First-principles data

* SnYSbTe4, sheet, on the lattice of SnBiSbTe4: DFT (PBE) mean distance to the nearest neighbour 3.072 Å, height between the outermost atoms 11.00 Å, mean distance from the Y site to its 6 nearest neighbours 3.109 Å
* double perovskite LiLa2TaO6: PET-MAD-S 1.6 (machine-learned potential) volume 13 Å³/atom
* MoCoNiSi6 (space group #107), (001) in-plane biaxial strain of +3%: PET-OMAD-S (machine-learned potential) volume 14 Å³/atom
* MnCoPtNi (space group #47): DFT (LDA) magnetic moment 1.0 μB/atom
* HfZrSnS6 (space group #156), (0001) in-plane biaxial strain of +2%: PBE+D3(BJ) lattice constant a 3.704 Å, lattice constant c 17.10 Å, density 4.747 g/cm³, mean distance to the nearest neighbour 2.574 Å, shortest distance from Zr to its first shell of neighbours 2.571 Å, longest distance from Zr to its first shell of neighbours 2.572 Å
* PbTe, two-dimensional crystal: DFT (r2SCAN) ionization potential 4.7 eV
* HfTiC2 (space group #123): PET-OMat-S (machine-learned potential) (remark: without LO-TO splitting) highest zone-center phonon 632 cm-1
* Sb4STe5 (space group #6): PBE0 calculated band gap 0.9 eV
* MoSSe, sheet, +3.6% uniaxial strain along a shortest lattice vector: GLLB-SC calculated smallest direct gap 1.905 eV
* RuCoMnNi (space group #47), in the unit cell of RuCoPdNi: DFT (r2SCAN) calculated band gap 0.0 eV
* WMoO6 (space group #26), uniaxially strained by +1% along [010]: rVV10 calculated band gap 1.6 eV
* SrPbZrHfO6 (space group #82), in the unit cell of SrPbZrTiO6: DFT (PBE) mean distance to the nearest neighbour 2.156 Å, mean distance from the Hf site to its 6 nearest neighbours 2.057 Å
* Mn2HgTe3 (space group I-4m2), no spin: DFT (PBEsol) (remark: doubtful) lattice constant c 18.76 Å
* cubic perovskite BaZrO3, uniaxially strained by -2.4% along [110]: DFT (PBEsol) calculated band gap 3.0 eV [measured: unstrained BaZrO3 (perovskite, Pm-3m): band gap = 5.0 eV (powder, optical spectroscopy)]
* CoCrS2Br2, sheet: DFT (PBE) (remark: doubtful) density of states within about 0.2 eV of the Fermi level 0.203 states/eV per atom, spin polarisation near the Fermi level 42.66 %
* Cs2TlBiF6 (space group Fm-3m): DFT (PBE) volume 25 Å³/atom [measured: volume = 23.01 Å³/atom (diffraction)]
* NaAlI4, sheet: DFT (PBE) calculated band gap 1.8 eV
* Bh CoPt: DFT (LDA) magnetic moment 1.1 μB/atom [measured: CoPt (tetragonal, P4/mmm): saturation moment per atom = 1.18 μB (low temperature)]
* Ti2CS2 (space group #139), shear strain of +2.25% between the [110] and [001] directions: r²SCAN+rVV10 density of states within about 0.2 eV of the Fermi level 0.238 states/eV per atom, energy relative to the unstrained cell 0.381 meV/atom, shear stress 0.305 GPa
* B19 WIr: DFT (r2SCAN) longest distance from W to its first shell of neighbours 2.808 Å
* olivine LiFePO4: DFT (PBEsol) longest distance from Li to its first shell of neighbours 2.201 Å
* Sc2InN3 (space group #164): GW (G0W0 from PBE) calculated band gap 2.0 eV
* In3GaN4 (space group #6), (001) in-plane biaxial strain of -1%: PET-OMAD-S (machine-learned potential) volume 14 Å³/atom
* Hf3ZrO8 (space group #38), in the unit cell of Hf3TiO8: DFT (PBEsol) calculated smallest direct gap 4.516 eV
* KLaSn2O6 (space group P4/mmm): hybrid DFT (HSE06) calculated band gap 2.7 eV
* SnSi4 (space group #8), (010) in-plane biaxial strain of -0.5%: GFN1-xTB (tight binding) energy relative to the unstrained cell 0.563 meV/atom, mean in-plane stress, positive in tension -0.767 GPa
* CsKHCl (space group #99), +2.4% [001] uniaxial strain, lateral dimensions fixed: optB88-vdW hole mass (harmonic mean over directions) 1.347 m_e, energy relative to the unstrained cell 1.589 meV/atom, uniaxial stress, positive in tension 0.621 GPa
* In8TeSSe6 (space group #8), +1.6% (100) biaxial strain, out-of-plane dimension fixed: PET-MAD-S 1.6+D3(BJ) (machine-learned potential) energy relative to the unstrained cell 4.320 meV/atom, mean in-plane stress, positive in tension 1.373 GPa
* kesterite-type Cu2ZnSnS4: DFT (PBE) calculated smallest direct gap 0.178 eV
* Ta3SbO10 (space group Pmm2): DFT (PBEsol) calculated smallest direct gap 1.890 eV
* AuBiS2 (space group P3m1): PBE+D3(BJ) formation energy 0.0 eV/atom
* In2AlAs3 (space group #119): DFT (PBEsol) calculated band gap 0.3 eV